First-principles data

monoclinic MgPb4S3Se2 (Cm, No. 8)
functional: PET-OMAD-S (machine-learned potential)
mean atomic volume: 25.2 Å^3/atom

2H-carborundum, from an initial WZ structure
functional: DFT-PBE
transverse acoustic velocity v_T in polycrystalline form: 7.628 km/s
θ_D from the mean sound velocity: 1141 K
lab value: SiC (phase not stated): transverse speed of sound = 7600 m/s, or 7.6 km/s (ceramic, 1.8% porosity), Debye temperature = 1200 K (298 K)

Na2PdH2 (I4/mmm)
functional: DFT-PBEsol
c-axis resistivity scaling figure of merit (ρ_0λ): 551.5 10⁻¹⁶ Ω m²

orthorhombic ordered Mg0.5Zn0.5O (Imma, No. 74)
functional: DFT-PBEsol
mean atomic volume: 9.6 Å^3/atom

orthorhombic lead zirconate titanate 50/50 (Pb2ZrTiO6) (Pmm2, No. 25), ε_biax = +1.2% in the (010) plane
functional: DFT-HSE06
theoretical minimum vertical band gap: 3.725 eV

cubic VCoSi (F-43m, No. 216)
functional: PET-OMat-S (machine-learned potential)
isotropic aggregate V_P: 7.436 km/s
transverse acoustic velocity v_T in polycrystalline form: 4.082 km/s
θ_D from the mean sound velocity: 572.2 K

trigonal Hf4Mo2BN (P-3m1, No. 164)
functional: DFT-PBE
mean atomic volume: 16.1 Å^3/atom

orthorhombic strontium titanium trioxide (SrTiO3) (Amm2, No. 38)
functional: DFT-PBE
mean atomic volume: 12.3 Å^3/atom
lab value: SrTiO3 (Pm-3m): volume = 11.91 Å³/atom (diffraction)

BiSbTe3, 2D sheet, +3.2% in-plane biaxial strain
functional: DFT (LDA)
electron affinity: 5.05 eV

rhombohedral In2CN (R-3m, No. 166)
functional: DFT-r2SCAN
density of electronic states g(E) within roughly 0.2 eV on either side of the Fermi level: 0.410 states/eV per atom
average v_F: 5.115 10⁵ m/s

hexagonal manganese diboride (MnB2) (P6/mmm, No. 191)
functional: DFT-r2SCAN
remark: not the ground state
density of electronic states g(E) within roughly 0.2 eV on either side of the Fermi level: 0.405 states/eV per atom
average v_F: 3.213 10⁵ m/s
DOS spin polarization near E_F: 52.55 %
maximum local spin moment: 2.986 μ_B
lab value: ordered moment = 2.6 μB (for Mn, 77 K)

Ga5InP6 (P3m1), on the lattice of Ga5InAs6
functional: DFT-r2SCAN
reciprocal of the direction-averaged inverse hole effective mass: 0.218 m0

Bi2S3 (R-3m), -1.5% biaxial strain in the (0001) plane
functional: PET-MAD-S 1.6+D3(BJ) (machine-learned potential)
mean atomic volume: 25.6 Å^3/atom
lab value: unstrained Bi2S3 (Pnma): volume = 25.36 Å³/atom (diffraction)

trigonal ReMo3S4Te4 (P3m1, No. 156)
functional: DFT (LDA)
density of electronic states g(E) within roughly 0.4 eV on either side of the Fermi level: 0.279 states/eV per atom

rhombohedral Mn2CoPdSb2 (R3m, No. 160)
functional: PET-OMat-S (machine-learned potential)
heat of formation: -0.18 eV per atom

M'-type dysprosium orthotantalate, ε_biax = +2% in the (010) plane
functional: PET-OMat-S (machine-learned potential)
elastic strain energy: 9.902 meV/atom
average in-plane stress (tensile positive): 6.058 GPa

W3Se5S, 2D sheet, +1% in-plane biaxial strain
functional: Stillinger-Weber (force field)
elastic strain energy: 2.892 meV/atom
mean in-plane 2D stress (positive = tensile): 1.479 N/m

MnP-type platinum monosilicide, +1% uniaxial deformation along [010]
functional: DFT-PBEsol
density of electronic states g(E) within roughly 0.2 eV on either side of the Fermi level: 0.226 states/eV per atom
elastic strain energy: 0.841 meV/atom
σ (uniaxial, tension positive): 1.711 GPa

monoclinic HfW3Si3Ge (Pm, No. 6)
functional: DFT-PBE
density of electronic states g(E) within roughly 0.2 eV on either side of the Fermi level: 0.442 states/eV per atom

rhombohedral In2Ga2AlP5 (R3m, No. 160)
functional: DFT-PBEsol
electron band mass: 0.10 m0

wurtzite magnesium telluride
functional: DFT-PBE
min. optical phonon freq. at Γ (imag. as negative): 39.38 1/cm

orthorhombic ordered Si0.125Ge0.875 (Pmm2, No. 25), sheared by +0.75% between the [100] and [010] axes
functional: DFT (LDA)
remark: without LO-TO splitting
top zone-centre optical mode: 397 1/cm

trigonal InAl5P6 (P3m1, No. 156)
functional: DFT-r2SCAN
reciprocal of the direction-averaged inverse hole effective mass: 0.403 m0

monoclinic ordered Si0.5Sn0.5 (Cm, No. 8)
functional: DFT-PBEsol
density of states at the Fermi energy: 0.434 states/eV per atom